Calculated properties

formula  space group  system  functional  remark  result  experiment
scheelite-type zirconium germanate  -  -  HSE06+D3  -  ΔH_f -2.74 eV atom⁻¹  -
calcium carbide (CaC2)  I4/mmm  -  PBEsol  -  theoretical smallest valence-to-conduction band separation at the same k-point 2.16 eV  -
cubic indium arsenide  F-43m  -  SCAN  without LO-TO splitting  highest Γ-point phonon frequency 210 1/cm  highest zone-centre phonon 221.8 cm⁻¹ (polycrystal, 295 K, micro-Raman)
YAB (YAl3(BO3)4)  R32  -  vdW-DF3-opt2  -  ΔH_f -3.04 eV atom⁻¹  -
LaPt  Cmcm  -  PBEsol  -  a-axis lattice constant 3.941 angstrom; b lattice parameter 10.974 angstrom; length of lattice vector c 4.502 angstrom  a = 3.974, b = 11.037, c = 4.558 Å (on the paper's own axes)
zabuyelite (lithium carbonate)  -  -  r2SCAN+D4  -  ΔH_f -2.05 eV atom⁻¹  formation enthalpy -1215.9 kJ/mol, or -2.1003 eV/atom (298 K)
CoPS3  C2/m  -  BEEF-vdW  -  volume 19.3 Å³ per atom  -
Na2CdGe2S6  Cc  -  PBE  -  ΔH_f -0.69 eV atom⁻¹  -
α-sodium metavanadate  -  -  vdW-DF-cx  -  volume 14.2 Å³ per atom  NaVO3 (Cc): volume 13.74 Å³/atom (diffraction)
alpha-bismuth tantalate  -  geometry optimized with r2SCAN  HSE06  -  theoretical energy band gap 4.46 eV  BiTaO4 (P-1): band gap 3.06 eV (powder, UV-vis diffuse reflectance)
OsO4  C2/c  -  r2SCAN+rVV10  -  a-axis lattice constant 9.172 angstrom; b lattice parameter 4.332 angstrom; length of lattice vector c 8.329 angstrom; angle between the a and c axes 116.58 deg  -
K2SiO3  P21/c  -  LAK  -  theoretical energy band gap 4.34 eV  -
rhombohedral cesium germanium trichloride  R3m  -  B3LYP  it relaxed far from the starting structure  a-axis lattice constant 7.691 angstrom; length of lattice vector c 11.215 angstrom  -
hexagonal lanthana  P-3m1  -  HSE06  -  ΔH_f -3.51 eV atom⁻¹  formation enthalpy -430.5 kcal/mol (298 K)
barium hexaboride (BaB6)  Pm-3m  -  rVV10  -  G_iso 132 GPa; aggregate Young's modulus 304 GPa; Poisson coefficient ν in the isotropic approximation 0.155; elastic stiffness c11 379 GPa; elastic stiffness c12 30.3 GPa; elastic stiffness c13 30.3 GPa  Young's modulus 385.4 GPa (293 K)
sphalerite zinc selenide  -  -  r2SCANh  -  theoretical smallest valence-to-conduction band separation at the same k-point 2.47 eV  band gap 2.7 eV (bulk)